1. SrZrC4 in C2/m: r2SCAN electronic density of states at the Fermi level N(EF) 0.246 states/eV per atom
2. zinc silicon nitride (ZnSiN2) in P3m1, No. 156: PBE theoretical direct gap Eg,dir 0.774 eV
3. NaCl-type silver(I) chloride, +1.6% biaxial strain in the (111) plane: PBE+D3(BJ) cell volume per atom 21.3 Å³/atom; vs experiment: unstrained AgCl (Fm-3m): volume 21.33 Å³/atom (diffraction)
4. In5AlSb6 (indium aluminum antimonide) in Cm, No. 8: PBE (remark: without LO-TO splitting) highest-frequency Γ mode without LO–TO splitting 282 cm-1
5. ordered V5Sn1.5Si1.5 in P-62m, No. 189: SevenNet-0 (machine-learned potential) formation energy per atom -0.17 eV atom⁻¹
6. BiInSe3 (bismuth indium selenide), 2D form: PBE (remark: without LO-TO splitting) highest-frequency Γ mode without LO–TO splitting 188 cm-1
7. TaCo6GeSi in P-6, No. 174: PW91 DOS near EF (about ±0.2 eV) 1.180 states/eV per atom
8. ordered Mg0.5Zn0.5O in R-3m, No. 166: HSE06@PBE theoretical band-gap energy 4.46 eV; vs experiment: Mg0.5Zn0.5O (alloy, P63mc): band gap 4.5 eV (film)
9. Zr2Ti4NbN7 (zirconium titanium niobium nitride) in R-3m, No. 166, +1.5% biaxial strain in the (0001) plane, other dimensions held: LDA theoretical band-gap energy 0.00 eV
10. SnPtS4 (tin platinum sulfide) in C2/m, No. 12: GLLB-SC directionally averaged hole effective mass (harmonic mean) 0.636 m_e
11. GdPbBi in I41/amd: PBE+U cell volume per atom 30.2 Å³/atom
12. NaCl-type sodium hydride: PBEsol εs 9.6
13. LaB12Pb in P4/mmm, No. 123: PBEsol cell volume per atom 10.3 Å³/atom
14. ordered Al0.5Ga0.5Sb in P-4m2, No. 115: r2SCAN+D4 (remark: without LO-TO splitting) highest-frequency Γ mode without LO–TO splitting 334 cm-1
15. SnGaAlCd3O8 in Cm, No. 8, +2% biaxial strain in the (010) plane, other dimensions held: PBE average nearest-neighbor distance 2.051 Å, min. Al–1NN distance 1.926 Å, distance from Al to its farthest first-shell neighbor 1.961 Å
16. AlGa5N6 (aluminum gallium nitride) in P-6m2, No. 187: PBE+D3(BJ) (remark: doubtful) lattice parameter c 20.94 Å